Calculated properties

| Crystal | Space group | Method | V/N [A^3/atom] | experimental value |
|---|---|---|---|---|
| tetragonal RbAgH2 | I-42d, no. 122 | r2SCAN | 17.5 | - |
| monoclinic LaThB2C2 | P2/m, no. 10 | r2SCAN | 16.1 | - |
| tetragonal CsAu2Zn2 | I4/mmm, no. 139 | r2SCAN+rVV10 | 23.9 | - |
| orthorhombic LaPdGe | Imm2, no. 44 | r2SCAN | 22.1 | - |
| monoclinic CrV2O7 | C2, no. 5 | r2SCAN+U | 12.7 | - |
| Ba2ZnMoO6 | Fm-3m | r2SCAN | 13.3 | - |
| cubic Nb4Ni7Al4 | P-43m, no. 215 | r2SCAN | 13.7 | - |
| orthorhombic AlAsO4 (aluminum orthoarsenate) | Cmmm, no. 65 | r2SCAN+rVV10 | 8.9 | AlAsO4 (P3121): volume = 13.68 Å³/atom (diffraction) |
| rhombohedral W2N3 (ditungsten trinitride) | R-3m, no. 166 | r2SCAN | 11.2 | - |
| minrecordite CaZn(CO3)2 | - | r2SCAN | 10.7 | - |
| rhombohedral Sr4PtO6 | R-3c, no. 167 | r2SCAN | 14.8 | volume = 14.81 Å³/atom (diffraction) |
| cubic Cd2Ta2O7 (cadmium pyrotantalate) | Fd-3m, no. 227 | r2SCAN+rVV10 | 12.6 | volume = 12.71 Å³/atom (diffraction) |
| half-Heusler NbCoSb | F-43m | r2SCAN | 17.5 | - |
| Fe2P-type Mn2P | P-62m | r2SCAN | 12.4 | volume = 12.26 Å³/atom (diffraction) |
| monoclinic NaTeF5 (sodium pentafluorotellurate(IV)) | Cm, no. 8 | r2SCAN | 15.3 | NaTeF5 (Pnma): volume = 15.44 Å³/atom (diffraction) |
| rhombohedral Cs3Li2Y5O10 | R3m, no. 160 | r2SCAN | 16.4 | - |
| 6R-calcium disilicide | R-3m, no. 166 | r2SCAN | 21.9 | CaSi2 (P-3m1): volume = 22.25 Å³/atom (diffraction) |
| rhombohedral SrZrN2 | R-3m, no. 166 | r2SCAN | 14.6 | - |
| rhombohedral NaBe12S12Cl | R3, no. 146 | r2SCAN | 15.2 | - |
| hexagonal Ni6Si2B | P-62m, no. 189 | r2SCAN | 10.0 | volume = 10.38 Å³/atom (diffraction) |
| triclinic Pb6PtI14 | P-1, no. 2 | rev-vdW-DF2 | 41.7 | - |
| rhombohedral SrNb2O3(PO4)2 | R32, no. 155 | r2SCAN | 13.1 | - |
| orthorhombic Mg4AsCl5 | Cmmm, no. 65 | r2SCAN+rVV10 | 21.2 | - |
| monoclinic Rb2CaHf8N12 | C2/m, no. 12 | r2SCAN | 14.7 | - |